DFT results

* orthorhombic DyNiAl<sub>2</sub> (No. 63): DFT-PBEsol magnetic moment 1.24 μB/atom
* tetragonal FePbGe (No. 132): MS-PBEl magnetic moment 0.82 μB/atom
* tetragonal FeCo<sub>5</sub>Ga<sub>4</sub> (No. 123), (100) plane strained biaxially by -0.8%: DFT-PBEsol magnetic moment 0.54 μB/atom
* tetragonal MgFe<sub>2</sub>B<sub>2</sub> (No. 139): DFT-PBEsol (remark: not the ground state) magnetic moment 0.44 μB/atom
* orthorhombic chromium ditelluride (No. 58), (001) plane strained biaxially by +0.5%: DFT (r2SCAN) (remark: not the ground state) magnetic moment 0.00 μB/atom [measured: unstrained CrTe2 (P-3m1): saturation moment per atom 0.7 μB (magnetisation)]
* VSnO2 (R-3m): DFT (LDA) magnetic moment 0.46 μB/atom
* orthorhombic Ba<sub>2</sub>MnS<sub>4</sub> (No. 69): DFT (r2SCAN) (remark: not the ground state) magnetic moment 0.00 μB/atom
* cubic MnAg<sub>3</sub> (No. 221): DFT (r2SCAN) (remark: not the ground state) magnetic moment 1.15 μB/atom
* V2MoSe4Te2 (P-6m2): HSEsol magnetic moment 0.23 μB/atom
* monoclinic Co<sub>2</sub>Pd<sub>8</sub>Ga (No. 12): PBEsol+SOC magnetic moment 0.50 μB/atom
* tetragonal EuZnSbF (No. 129): DFT (LDA) magnetic moment 1.73 μB/atom
* trigonal VMnGaC (No. 164): hybrid DFT (HSE06) magnetic moment 0.64 μB/atom
* rhombohedral Fe<sub>4</sub>NiGa<sub>2</sub> (No. 166), (0001) plane strained biaxially by +1.5%: DFT (r2SCAN) magnetic moment 1.46 μB/atom
* tetragonal AlMn (No. 123), (001) plane strained biaxially by +2.4%: DFT-PBEsol (remark: not the ground state) magnetic moment 0.00 μB/atom
* monoclinic SiMnSe<sub>4</sub> (No. 12), (100) plane strained biaxially by -1%: hybrid DFT (HSE06) magnetic moment 0.50 μB/atom
* hexagonal Ni<sub>7</sub>Ge (No. 187): DFT (r2SCAN) magnetic moment 0.48 μB/atom
* tetragonal ordered Y<sub>4</sub>FeIn<sub>0.5</sub>Ga<sub>2.5</sub> (No. 139): r2SCAN+rVV10 magnetic moment 0.18 μB/atom
* tetragonal TiCoNi<sub>2</sub> (No. 123), +2% biaxial strain in (001), no Poisson relaxation: DFT-PBEsol magnetic moment 0.19 μB/atom
* trigonal Mo<sub>3</sub>VSe<sub>3</sub>Te<sub>5</sub> (No. 156): r2SCAN+rVV10 magnetic moment 0.08 μB/atom
* trigonal NbVI<sub>6</sub> (No. 162): mBEEF magnetic moment 0.25 μB/atom
* orthorhombic Ru<sub>6</sub>Cd<sub>5</sub>P (No. 71): DFT-PBEsol magnetic moment 0.07 μB/atom
* tetragonal ZrMnRh<sub>2</sub> (No. 123): DFT-PBEsol magnetic moment 0.00 μB/atom
* tetragonal BaVSe<sub>2</sub>H (No. 123): N12 (remark: not the ground state) magnetic moment 0.00 μB/atom
* rhombohedral CoSnCl<sub>6</sub> (No. 148): vdW-DF-cx magnetic moment 0.38 μB/atom
* tetragonal CuNi<sub>5</sub>Mn<sub>2</sub> (No. 139): DFT (LDA) magnetic moment 1.03 μB/atom
* tetragonal TiCo<sub>4</sub>Pt<sub>3</sub> (No. 139), at a pressure of 9 GPa: GAM (remark: doubtful) magnetic moment 0.79 μB/atom
* LaMn2Si2C (P4/mmm), spins alternating (100) planes: DFT-PBEsol magnetic moment 0.00 μB/atom
* rhombohedral NiAg<sub>2</sub>Mn<sub>2</sub>O<sub>6</sub> (No. 146): TM magnetic moment 0.18 μB/atom
* orthorhombic RuCrSb<sub>2</sub> (No. 26), parallel spin alignment: OFR2 magnetic moment 0.74 μB/atom
* tetragonal Ta<sub>4</sub>RuCo<sub>4</sub>Ni (No. 123): DFT (r2SCAN) (remark: doubtful) magnetic moment 0.51 μB/atom
* VPt3 (P63/mmc): vdW-DF-cx magnetic moment 0.14 μB/atom [measured: VPt3 (Pm-3m): saturation moment per atom 0.025 μB (4.2 K, high-field magnetization to 150 kOe)]
* Mo3Co4Sn2 (P-3m1), +3.38% shear strain between [1-100] and [0001]: SCAN+rVV10 magnetic moment 0.75 μB/atom